Computed values

compound  symmetry  system  method  remark  result  expt.
willemite-II Si3N4  I-43d  +3.38% shear deformation between [001] and [110]  PET-MAD-S 1.6 (machine-learned potential)  -  E(ε) − E(0) 7.427 meV per atom; shearing stress 7.409 GPa  -
ReTi2WS8  P-6m2  +1.6% isotropic strain within the (0001) plane  PBE  doubtful: the cells may be in different spin or electronic states, so their differences needn't come from the stated change  maximum atom-resolved spin moment 0.000 μ_B  -
Mg4TeSe3  R3m  -1% biaxial strain in the (0001) plane  PBE  -  lattice strain Δd/d0 of the (0001) planes 0.759 %  -
w-BN  P6_3mc  -2% isotropic strain within the (10-10) plane  non-SCC DFTB (tight binding)  -  calculated Eg^dir 8.627 eV  BN (hexagonal (h-BN), P63/mmc): smallest direct gap = 6.4 eV (film, 300 K, photocurrent spectroscopy)
MgZnS2  R3m  -  PBEsol  -  elastic stiffness c33 117.3 GPa; elastic stiffness c44 19.15 GPa; Hill-averaged Poisson ratio 0.340; polycrystalline longitudinal sound velocity 5.688 km/s; transverse elastic wave velocity in the polycrystal 2.799 km/s; Debye characteristic temperature from elastic data 340.0 K  -
InN  -  -  optB88-vdW  -  cell volume per atom 16 A^3/atom  volume = 15.39 Å³/atom (diffraction)
WTiNb2O8  Cm  -  PBEsol  -  cell volume per atom 12 A^3/atom  -
FeCdTe2  P-4m2  +2% isotropic strain within the (001) plane  PBEsol  -  calculated energy gap 0.0 eV  -